Compound	Space group	System	Functional	Remark	Top optical phonon [cm⁻¹]	lab value
ScTiZr₆Cu₄	I4mm, no. 107	-1.2% biaxial strain parallel to (001)	DFT (r2SCAN)	without LO-TO splitting	256	-
BaAl2O4	Ama2	-	DFT (r2SCAN)	without LO-TO splitting	946	-
LiZrPtGa	F4̄3m, no. 216	+3% biaxial strain parallel to (001)	DFT (PBEsol)	without LO-TO splitting	381	-
InGa₂Al₂As₅	I4̄m2, no. 119	-	hybrid DFT (HSE06)	without LO-TO splitting	385	-
Mo₃Rh₂Ni	P6̄m2, no. 187	-	HSEsol	without LO-TO splitting	257	-
SnS₂	Pbca, no. 61	lattice parameters set to ZrS₂ values	DFT (r2SCAN)	without LO-TO splitting	369	unstrained SnS2 (P-3m1): highest zone-centre phonon = 339 cm⁻¹ (single crystal, room-temperature far-infrared reflectivity)
CdIn2GeO6	R-3	-	DFT (r2SCAN)	doubtful: two programs disagree under PBEsol; without LO-TO splitting	693	-
BiSbS3	P21/m	-	DFT (r2SCAN)	without LO-TO splitting	321	-
BeCd₃Se₂Te₂	Pmm2, no. 25	-	DFT (r2SCAN)	without LO-TO splitting	436	-
Eu2Rh4AsP3	Amm2	-	DFT (PBEsol)	without LO-TO splitting	366	-
YNbS₄	P2/c, no. 13	lattice parameters set to LaNbS₄ values	DFT (PBEsol)	without LO-TO splitting	392	-
WPd₂	Immm, no. 71	+2% biaxial strain parallel to (001)	DFT (PBEsol)	without LO-TO splitting	229	-
RbTlIn₂Cl₄	P2/m, no. 10	-	DFT (r2SCAN)	without LO-TO splitting	148	-
CaCd₃Zn	I4mm, no. 107	-	DFT (PBEsol)	without LO-TO splitting	197	-
AlB2N2P	I-4m2	at 10 GPa	DFT (r2SCAN)	without LO-TO splitting	993	-
Li2MgSiSe3S	P1	on the lattice of Li2MgGeSe3S	DFT (PBEsol)	without LO-TO splitting	472	-